First-principles data

calcium ferrate(IV) in Pnma by DFT-r2SCAN (remark: the magnetic order is undecided) → highest magnetic moment on any atom 3.43 μ_B, magnetization 0.00 T, magnitude of the spin polarization at the Fermi level 0.0 %, energy change from FM to the most stable non-FM ordering -2 meV per magnetic atom [experiment: ordered moment = 3.5 μB (for Fe, the larger of two Fe moments, in a spiral model, at 15 K, by neutron diffraction, on a powder)]
cobalt dioxide in Pnma by DFT-r2SCAN → highest magnetic moment on any atom 0.61 μ_B, magnetization 0.00 T, magnitude of the spin polarization at the Fermi level 0.0 %, energy change from FM to the most stable non-FM ordering -14.1 meV per magnetic atom
YNiPt in P63/mmc by DFT-r2SCAN → highest magnetic moment on any atom 0.53 μ_B, magnetization 0.00 T, magnitude of the spin polarization at the Fermi level 0.0 %, energy change from FM to the most stable non-FM ordering -4 meV per magnetic atom
CuFeBr4 in P-42c by r²SCAN+U → highest magnetic moment on any atom 3.84 μ_B, magnetization 0.00 T, energy change from FM to the most stable non-FM ordering -8 meV per magnetic atom